Calculated properties

Formula; Symmetry; System; experiment; Theory; Result
tetragonal phosphorus(V) iodide (PI₅); P4/nmm; -; -; r2SCAN+D4; calculated Eg 0.00 eV
tetragonal LiMnAs; P4/nmm; +0.5% biaxial strain in the (100) plane; LiMnAs (P4/nmm): ordered moment 3.72 μB (for Mn, at 1.6 K, by neutron diffraction, on a powder); PBEsol; "largest on-site spin moment 3.449 Bohr magnetons; E_strained − E_unstrained 0.229 meV per atom; average of the two in-plane principal stresses (tension taken as positive) 0.551 GPa"
γ-TeO2; P212121; -1% uniaxial strain along [001]; unstrained TeO2 (P41212): refractive index 2.26 (at 633 nm); PBEsol; "absorption edge at α = 10 μm⁻¹ 3.250 eV; spectral reflectance at 589 nm 20.47 %; real refractive index (589 nm) 2.653; extinction coefficient at 589 nm 0.000; real refractive index (193 nm) 2.021; extinction coefficient at 193 nm 1.719"
AgNbO3; C2/m; -; -; HSE06; "absorption edge at α = 10 μm⁻¹ 4.134 eV; spectral reflectance at 589 nm 15.18 %; real refractive index (589 nm) 2.277; extinction coefficient at 589 nm 0.000; real refractive index (193 nm) 2.663; extinction coefficient at 193 nm 1.044"
rhombohedral vanadium(II) oxide (VO); R3̄m; started as C2/m; -; revTPSS; "D(E) averaged from about 0.4 eV below to about 0.4 eV above EF 0.660 states/eV per atom; ΔE relative to R3̄m 0.06 meV per atom"
τ-manganese aluminum; P4/mmm; -; -; WC; magnetic moment 1.19 μB/atom
orthorhombic Ni₅IrGe₃; Amm2; -; -; r2SCAN; cell volume per atom 12.1 Å3/atom
monoclinic Cu₂SiSe₃; Cc; -; -; HSE06; calculated Eg 1.43 eV